| Crystal | Space group | System | Theory | Result | measured |
|---|---|---|---|---|---|
| WNb3O8 | Cmmm, orthorhombic | +0.75% (100) biaxial strain | r²SCAN | lattice constant a 6.971 angstrom; unit-cell edge length b 7.078 angstrom; c lattice constant 5.734 angstrom; density 6.932 g/cm³; mean nearest-neighbour distance 2.004 angstrom; minimum first-shell coordination distance d_min of O 1.921 angstrom | - |
| ZnCs4Cl6 | Im-3m, cubic | at 1.5 GPa | GGA-PBEsol | lattice constant a 9.276 angstrom; density 3.369 g/cm³; mean nearest-neighbour distance 2.784 angstrom; minimum first-shell coordination distance d_min of Cs 3.284 angstrom; longest Cs bond length in the first coordination shell 3.284 angstrom; volume change -9.425 % | - |
| In2Pb3O5F2 | I4/mmm, tetragonal | - | GGA-PBEsol | lattice constant a 4.160 angstrom; c lattice constant 21.62 angstrom; density 8.603 g/cm³; mean nearest-neighbour distance 2.265 angstrom | - |
| Ge2SiN4 | P21/m | - | DFT-LDA | lattice constant a 7.834 angstrom; unit-cell edge length b 3.005 angstrom; c lattice constant 7.865 angstrom; density 4.730 g/cm³; mean nearest-neighbour distance 1.768 angstrom; conventional unit cell angle β 119.6 ° | - |
| Fe2LaSrO6 | P4/mmm, tetragonal | uniaxial [001] strain of +1% | GGA-PBEsol | lattice constant a 3.792 angstrom; c lattice constant 7.697 angstrom; density 6.514 g/cm³; mean nearest-neighbour distance 2.056 angstrom; minimum first-shell coordination distance d_min of La 2.650 angstrom; longest La bond length in the first coordination shell 2.681 angstrom | - |
| Pd4LaCaGe4 | C2/m, monoclinic | uniaxial [010] strain of +3% | GGA-PBEsol | lattice constant a 10.79 angstrom; unit-cell edge length b 4.466 angstrom; c lattice constant 8.615 angstrom; density 7.813 g/cm³; mean nearest-neighbour distance 2.616 angstrom; minimum first-shell coordination distance d_min of Ge 2.447 angstrom | - |
| Ta3S2 | Aem2, orthorhombic | +1.5% (100) biaxial strain | GGA-PBE | lattice constant a 7.471 angstrom; unit-cell edge length b 17.65 angstrom; c lattice constant 5.732 angstrom; density 10.67 g/cm³; mean nearest-neighbour distance 2.500 angstrom; minimum first-shell coordination distance d_min of S 2.442 angstrom | Ta3S2 (Aem2): a = 7.478, b = 17.222, c = 5.605 Å (diffraction, on the paper's own axes) |
| ReMoS3Se | Pmm2, orthorhombic | uniaxial [010] strain of -0.8% | rev-vdW-DF2 | lattice constant a 3.164 angstrom; unit-cell edge length b 12.40 angstrom; c lattice constant 5.535 angstrom; density 6.995 g/cm³; mean nearest-neighbour distance 2.422 angstrom; minimum first-shell coordination distance d_min of Mo 2.395 angstrom | - |
| AuBr | - | sheet | GGA-PBE | lattice constant a 5.967 angstrom; mean nearest-neighbour distance 2.488 angstrom; thickness t measured between outermost atomic centres 3.982 angstrom; minimum first-shell coordination distance d_min of Br 2.488 angstrom; longest Br bond length in the first coordination shell 2.488 angstrom | - |
| Th2BiN2 | I4/mmm | at 2 GPa | r²SCAN | lattice constant a 4.046 angstrom; c lattice constant 13.94 angstrom; density 10.20 g/cm³; mean nearest-neighbour distance 2.601 angstrom | Th2BiN2 ((Na,Bi)2O2Cl type, I4/mmm) at ambient pressure: a = 4.075, c = 13.62 Å; Th2BiN2 ((Na0.25Bi0.75)2O2Cl type, I4/mmm) at ambient pressure: density 10.3 g/cm³ (X-ray density) |
| TiGeSi2O8 | P3m1, trigonal | at 10 GPa | r²SCAN | lattice constant a 5.272 angstrom; c lattice constant 9.073 angstrom; density 2.317 g/cm³; mean nearest-neighbour distance 1.626 angstrom; minimum first-shell coordination distance d_min of Si 1.580 angstrom; longest Si bond length in the first coordination shell 1.596 angstrom | - |
| HfWO5 | I4mm | at 20 GPa | GGA-PBEsol | lattice constant a 5.195 angstrom; c lattice constant 7.088 angstrom; density 7.679 g/cm³; mean nearest-neighbour distance 1.812 angstrom | - |